{"formula": "NbVS3", "sg": "P321", "xc": "r²SCAN+rVV10", "heat of formation [eV per atom]": -1.4}
{"formula": "bixbyite Ga2O3", "case": "NM calculation", "xc": "DFT-r2SCAN", "average volume per atom [Å³/atom]": 10, "experiment": "Ga2O3 (C2/m): volume 10.44 Å³/atom (273 K, diffraction)"}
{"formula": "TiTa3N6", "sg": "Cm", "xc": "DFT-r2SCAN", "average volume per atom [Å³/atom]": 12}
{"formula": "MgV2(BO3)2", "sg": "Pnnm", "case": "double counting: following, bands: r2scan, kelvin: 600", "xc": "r²SCAN+DMFT at 600 K", "magnetic-ion PDOS normalized to the total DOS at the poorer DMFT gap edge (0 when the gap is absent or determined by a wide band) [%]": 49}
{"formula": "YAlSiTe", "sg": "P3m1", "xc": "r²SCAN+rVV10", "modulus of elasticity in shear [GPa]": 37, "E [GPa]": 94}
{"formula": "Zr2Nb4Mn7", "sg": "R-3m", "xc": "DFT-PBEsol", "K_0 [GPa]": 222}
{"formula": "MnOs2O6", "sg": "P42/mnm", "xc": "r²SCAN+U", "K_0 [GPa]": 190}
{"formula": "Zr3Os3AlSi2", "sg": "P-62m", "case": "(20-21) surface", "xc": "DFT-r2SCAN", "WF [eV]": 4.2}
{"formula": "NaCa2Se", "sg": "R-3m", "xc": "DFT-r2SCAN", "heat of formation [eV per atom]": -1.1}
{"formula": "(311) Cd4O3Te surface", "sg": "P-43m", "xc": "DFT-r2SCAN", "specific surface energy [J m-2]": 0.4}
{"formula": "Sc2WN4", "sg": "P-6m2", "xc": "DFT-r2SCAN", "total magnetic moment per atom [μ_B/atom]": 0.0}
{"formula": "Hf2Se5", "sg": "R-3m", "xc": "r²SCAN+rVV10", "ρ [g/cm³]": 7.17, "energy above the lowest-energy combination of other phases [meV atom⁻¹]": 256, "E_coh per atom [eV per atom]": 4.92, "density of states at the Fermi level [per eV per atom]": 0.55}
{"formula": "Cu2Si5", "sg": "R-3m", "case": "no spin", "xc": "DFT-r2SCAN", "heat of formation [eV per atom]": 0.0}
{"formula": "NiHf2O6", "sg": "I4/mmm", "xc": "r²SCAN+U", "heat of formation [eV per atom]": -2.5}
{"formula": "Ba2NdTi3H3O6", "sg": "P63/mmc", "xc": "DFT-r2SCAN", "remark": "4f moments left out", "largest atom-resolved magnetic moment [Bohr magnetons]": 0.50, "saturation magnetic polarisation J_s [T]": 0.00, "absolute value of the spin polarization at E_F [%]": 0.00, "energy by which FM order is favored over the best competing order [meV per magnetic atom]": -13}
{"formula": "La2CuScS5", "sg": "Cmc21", "case": "NM calculation", "xc": "r²SCAN+rVV10", "calculated band gap [eV]": 0.4}
{"formula": "NiMnO2", "sg": "Pnnm", "xc": "r²SCAN+U", "average volume per atom [Å³/atom]": 10}
{"formula": "(110) β-NaAlO2 surface", "xc": "r²SCAN+rVV10", "remark": "may be polar", "specific surface energy [J m-2]": 1.7}
{"formula": "BaPdO2", "sg": "Cmcm", "xc": "DFT-r2SCAN", "average volume per atom [Å³/atom]": 17}
{"formula": "CaGe2Br6", "sg": "P-31m", "xc": "DFT-r2SCAN", "heat of formation [eV per atom]": -1.1}
{"formula": "Mg3Al2Sb2", "sg": "R-3m", "xc": "r²SCAN+rVV10", "total magnetic moment per atom [μ_B/atom]": 0.0}
{"formula": "VCo4", "sg": "I4/m", "xc": "DFT-r2SCAN", "largest atom-resolved magnetic moment [Bohr magnetons]": 1.78, "saturation magnetic polarisation J_s [T]": 1.19, "absolute value of the spin polarization at E_F [%]": 40}
{"formula": "AgZrO3", "sg": "P-1", "xc": "DFT-r2SCAN", "average volume per atom [Å³/atom]": 13}
{"formula": "Fe3Co2Si3", "sg": "I-42d", "xc": "DFT-r2SCAN", "heat of formation [eV per atom]": -0.3}
{"formula": "Ca3TeSe2", "sg": "P21/m", "xc": "DFT-r2SCAN", "ρ [g/cm³]": 3.99, "energy above the lowest-energy combination of other phases [meV atom⁻¹]": 20, "E_coh per atom [eV per atom]": 4.43}
{"formula": "(041) Th2Mn2In surface", "sg": "Cmmm", "xc": "DFT-r2SCAN", "WF [eV]": 3.5}
{"formula": "Mn3SiSe5", "sg": "Pmn21", "xc": "r²SCAN+rVV10", "average volume per atom [Å³/atom]": 22}
{"formula": "In2B", "sg": "Immm", "xc": "DFT-r2SCAN", "heat of formation [eV per atom]": 0.1}
{"formula": "Nd6Fe2Ga", "sg": "Immm", "case": "(100) surface", "xc": "DFT-r2SCAN", "WF [eV]": 2.8}
{"formula": "Sc2In2N3", "sg": "P-3m1", "case": "NM calculation", "xc": "DFT-r2SCAN", "ρ [g/cm³]": 6.19, "E_coh per atom [eV per atom]": 5.07, "density of states at the Fermi level [per eV per atom]": 0.033}
{"formula": "Li3NbO3", "sg": "Pmn21", "xc": "DFT-r2SCAN", "average volume per atom [Å³/atom]": 10}
{"formula": "SiI2F2", "sg": "Fmm2", "xc": "SCAN", "total magnetic moment per atom [μ_B/atom]": 0.0}